Simulation summary

Pb2MgSn2S5 in R-3m; PET-OMat-S (machine-learned potential); lowest optical phonon at the zone centre (negative if imaginary) 32.44 cm⁻¹
Zn5CdO6 (zinc cadmium oxide) in R32, #155; GGA-PBEsol; volume 12 Å³ per atom
ZrScRu2Co4C2 in I4/mmm, #139; GGA-PBEsol; volume 12 Å³ per atom
Ga5N4Sb in Cm; MACE-MPA-0 (machine-learned potential); bulk modulus 90 GPa
H2AlI5 in P1, #1; SG4; mean electronic relative permittivity 3.315; long-wavelength refractive index (mean over directions) 1.821
YFe2Ga2C (yttrium iron gallium carbide) in P4/mmm, #123, +3% biaxial strain in the (001) plane; HSE (remark: without LO-TO splitting); highest zone-center phonon frequency 456 cm⁻¹
In2Ga4AsP3BiSb in C2, #5; r²SCAN; density of states within about 0.4 eV of the Fermi level 0.053 states/eV per atom; highest zone-centre vibration of the computed cell 328.5 cm⁻¹; energy of mixing from In2Ga4AsP3Sb2 and In2Ga4AsP3Bi2 in the C2 structure 1.861 meV/atom
MoPt4 intermetallic in I4/m, #87, +1% biaxial strain in the (001) plane; GGA-PBEsol; volume 15 Å³ per atom
Mo2O2IBr3 in P1; DFT-LDA (remark: doubtful); formation energy -1.6 eV per atom
Ti4Ta4CrMo in P-1, -1.2% biaxial strain in the (001) plane; r²SCAN; lattice constant a 5.301 Å; lattice constant b 5.305 Å; lattice constant c 6.372 Å; density 10.74 g/cm³; mean distance to the nearest neighbour 2.641 Å; shortest distance from Ti to its first shell of neighbours 2.625 Å
TiS (titanium sulfide) in I4_1md, #109; BLYP; volume 16 Å³ per atom [lab value: TiS (R-3m): volume 14.86 Å³/atom (diffraction)]
AlSb (aluminum antimonide) in P4_2/mnm, #136; PET-MAD-S 1.6 (machine-learned potential); volume 31 Å³ per atom [lab value: AlSb (F-43m): volume 28.86 Å³/atom (diffraction)]
GeSn4C in Cm, at 4.5 GPa; r²SCAN; lowest optical phonon at the zone centre (negative if imaginary) 25.30 cm⁻¹
NiSi (nickel silicide) in P2_13, #198, on the lattice of NiGe; r²SCAN (remark: doubtful: the average over energy may be far from the value at the Fermi level itself, and can even change the other way); density of states within about 0.2 eV of the Fermi level 0.368 states/eV per atom
ordered K1.5Na0.5Te in P-4m2, #115; GGA-PBEsol; theoretical smallest direct gap 2.102 eV
ZrTi2GeO8 in Pmmm; r2SCAN+SOC (remark: doubtful: the cell and its end members may not have kept one structure); energy of mixing from Zr3GeO8 and Ti3GeO8 in the Pmmm structure 41.07 meV/atom
ScHfO2 (scandium hafnium oxide) in P6_3/mmc, #194; OFR2; density of states within about 0.2 eV of the Fermi level 0.409 states/eV per atom
cubic TiC, +1% uniaxial strain along [111]; PBEsol+DMFT; largest lasting moment of a d shell in the paramagnet 0.000 μB; largest instantaneous moment of a d shell 1.484 μB; mass enhancement of the quasiparticles 1.038
Sn2STe3 in P-3m1; optPBE-vdW; density of states within about 0.4 eV of the Fermi level 0.623 states/eV per atom
Sc2RuPt intermetallic in P4/mmm, #123; vdW-DF3-opt1; volume 17 Å³ per atom
Cu2CdGeS2Se2 in Fmm2, #42, -1.2% biaxial strain in the (001) plane; r²SCAN; volume 21 Å³ per atom
PtPbBiO6 (platinum lead bismuth oxide) in P312, #149; HSE (remark: without LO-TO splitting); highest zone-center phonon frequency 586 cm⁻¹
Sn3Pb5O12 (tin lead oxide) in P1, #1, +0.5% biaxial strain in the (001) plane; HSE; theoretical band gap 1.7 eV
Ir4As4Se3S in R3, #146; WC; hole mass (harmonic mean over directions) 0.449 m_e
ZrS2 in Fd-3m; GGA-PBEsol; theoretical band gap 0.3 eV [lab value: ZrS2 (P-3m1): band gap 1.82 eV]
BaCaZn2Pb2 intermetallic in P-3m1, #164; HSEsol; bulk modulus 40 GPa
Mn3Al2Sn intermetallic in P-3m1, #164; HSE (remark: doubtful: it relaxed to a cell whose proportions differ from the given one's by over 8%); formation energy 0.1 eV per atom
Sr3TaN3 (strontium tantalum nitride) in Cmcm, #63, on the lattice of Ca3TaN3; r²SCAN; lowest optical phonon at the zone centre (negative if imaginary) 69.04 cm⁻¹; mean electronic relative permittivity 6.739; long-wavelength refractive index (mean over directions) 2.596
Mg2ScAl intermetallic in P4/mmm, #123; DFT-LDA; density of states within about 0.2 eV of the Fermi level 0.576 states/eV per atom; mean Fermi velocity 5.213 10⁵ m/s
Rb2VCl3F in Immm, #71; GGA-PBEsol (remark: not the ground state); shear modulus (Hill average) 13.32 GPa; Young's modulus (Hill average) 34.85 GPa; largest spin moment on one atom 2.316 μB; Poisson's ratio (Hill average) 0.308; longitudinal speed of sound in a polycrystal 3.756 km/s; transverse speed of sound in a polycrystal 1.980 km/s
anti-CdCl2-type Y2C; LDA (VWN); density of states within about 0.4 eV of the Fermi level 0.847 states/eV per atom
RuCoNiAl3 intermetallic in P4mm, #99; r2SCAN+rVV10; formation energy -0.7 eV per atom